DFT results

With hybrid DFT (HSE06), we obtain for NiAgIn4 (P4/mmm) a cell volume per atom of 21.8 A^3/atom. Calculations on As5P3 (P3m1) with HISS+SOC (remark: doubtful) yield a calculated E_g of 0.21 eV. With HSE12+SOC, we obtain for BaRuCoAs2 (I-4m2) a cell volume per atom of 20.1 A^3/atom. With PET-OMAD-S (machine-learned potential), we obtain for InRhIrTi (I-4m2) (-0.5% equibiaxial strain in (001)) an energy relative to the unstrained structure of 0.510 meV per atom and a mean in-plane stress σ_∥ (positive = tensile) of -1.078 GPa. Calculations on CrMo2S2Se4 (P3m1) with rVV10 (remark: not the ground state; doubtful; without LO-TO splitting) yield a highest phonon wavenumber at q = 0 (without LO–TO splitting) of 429 cm^-1. With HSE06+D3(BJ), we obtain for 3R-WS2 (R3m) (at 6 GPa) a calculated E_g of 1.18 eV. In experiments on WS2 (3R, R3m) at ambient pressure, the optical gap is 2.07 eV. With Hartree-Fock, we obtain for sodalite-type Mg4P6N12S a calculated E_g^dir of 13.71 eV. With DFT-PBEsol, we obtain for GaIn3Sb4 (R3m) a Debye temperature from elastic constants of 204.0 K. With DFT (r2SCAN), we obtain for MgPt5 (Cmmm) (+1.5% uniaxial strain along [100], other dimensions held) a lowest q = 0 optical phonon frequency ν_opt (minus sign if imaginary) of 85.00 cm^-1. With DFT-PBEsol, we obtain for TeSeO6 (R-3) (uniaxially strained by +1.2% along [0001]) a cell volume per atom of 10.6 A^3/atom. With rVV10, we obtain for TaScY (I4mm) a DOS within ~0.2 eV of E_F of 1.183 states/eV per atom and an average Fermi velocity of 2.709 10⁵ m/s. With r2SCAN+D3(BJ), we obtain for CdNa2OTe (P4/mmm) an optical absorption threshold at 10 per micron of 2.012 eV, a spectral reflectance at 589 nm of 23.34 %, a refractive index at a wavelength of 589 nm of 2.766, an extinction coefficient k at 589 nm of 0.500, a refractive index at a wavelength of 193 nm of 1.525 and an extinction coefficient k at 193 nm of 1.581. Calculations on Ag2AlYSr2Se6 (Cm) with DFT (r2SCAN) (remark: without LO-TO splitting) yield a highest phonon wavenumber at q = 0 (without LO–TO splitting) of 269 cm^-1. With rVV10, we obtain for PbGa2Br6 (R3) (-4.5% equibiaxial strain in (0001)) (remark: without LO-TO splitting) a highest phonon wavenumber at q = 0 (without LO–TO splitting) of 292 cm^-1. With HSE06+BSE, we obtain for Li4Cl3Br (Pm-3m) a ground-state direct-exciton binding energy of 0.680 eV, an E_opt (first bright exciton) of 6.617 eV and a n_BSE(589 nm) of 1.897. With DFT-PBEsol, we obtain for HgZn3SeTe3 (Pmm2) a cell volume per atom of 27.9 A^3/atom. Calculations on H2InI2Br3 (P1) with DFT (LDA) (remark: doubtful: it includes the strain energy of another functional's geometry) yield an energy relative to the composition-weighted average of H2InI5 and H2InBr5 in their P1 forms of 16.82 meV per atom. With PET-OMAD-S (machine-learned potential), we obtain for ZnRhV (P4/nmm) (remark: without LO-TO splitting) a highest phonon wavenumber at q = 0 (without LO–TO splitting) of 308 cm^-1. Calculations on SnRu2Zr (Fm-3m) with DFT (r2SCAN) yield a cell volume per atom of 16.6 A^3/atom. With SOGGA, we obtain for CuRu2 (I4/mmm) (in the Ru2Pt lattice) a basal-plane ρλ of 4.885 10⁻¹⁶ Ω m² and an out-of-plane (c-axis) ρλ product of 9.871 10⁻¹⁶ Ω m². Calculations on SrYO4 (Cm) with DFT (r2SCAN) (remark: doubtful: a missing or small moment may come from starting with too little spin, or none) yield a lowest q = 0 optical phonon frequency ν_opt (minus sign if imaginary) of 101.1 cm^-1. With hybrid DFT (HSE06), we obtain for GeS2 (Pna21) a calculated E_g of 3.46 eV. In experiments on GeS2 (amorphous), the optical gap is 3.07 eV (298 K, Tauc gap). Calculations on Ag2LaCaAs2 (P-3m1) with DFT-PBEsol yield a lowest q = 0 optical phonon frequency ν_opt (minus sign if imaginary) of 68.60 cm^-1, a ρ_ph(300 K) in the ab plane of 43.72 μΩ cm, a phonon-limited resistivity along the c axis at 300 K of 134.8 μΩ cm, an electron-phonon coupling constant λ of 0.407 and an electron MFP at 300 K of 4.600 nm. With optB88-vdW, we obtain for WC-type TaN (+1.5% equibiaxial strain in (10-10)) a DOS within ~0.2 eV of E_F of 0.031 states/eV per atom, an energy relative to the unstrained structure of 11.28 meV per atom and a mean in-plane stress σ_∥ (positive = tensile) of 10.95 GPa. Calculations on AlCuTe2 (Pm) (under 1.5 GPa) with PET-OMAD-S+D3(BJ) (machine-learned potential) (remark: doubtful) yield a lowest q = 0 optical phonon frequency ν_opt (minus sign if imaginary) of 34.64 cm^-1. Calculations on As2TeSeCl2 (P-1) with r2SCAN+D3(BJ) (remark: doubtful: the cell and its end members may not have kept one structure) yield an energy relative to the composition-weighted average of AsSeCl and AsTeCl in their C2/m forms of 4.494 meV per atom. Calculations on BaPbBO3Br (P3) (-1.2% biaxial strain in the (0001) plane) with DFT-PBEsol yield a static ε_r of 9.9. Calculations on LaLuV2O8 (I-4m2) with hybrid DFT (HSE06) (remark: doubtful: it includes the strain energy of another functional's geometry) yield an energy relative to the composition-weighted average of LaVO4 and LuVO4 in their I41/amd forms of 25.72 meV per atom. With DFT-PBEsol, we obtain for NbKS2 (P-6m2) a formation energy of -1.30 eV atom⁻¹. With DFT (r2SCAN), we obtain for V2Ni2PtPd (Pmm2) (-1.5% biaxial strain in the (100) plane) a cell volume per atom of 12.6 A^3/atom. With WC, we obtain for Al2GaPAs2 (I-4m2) (uniaxially strained by +2% along [001]) a calculated E_g of 1.21 eV. With PET-OMat-S (machine-learned potential), we obtain for orthorhombic AlAgO2 (-2.4% equibiaxial strain in (001)) a cell volume per atom of 12.8 A^3/atom. Measurements on unstrained AlAgO2 (Pna21) find a volume of 12.73 Å³/atom (diffraction).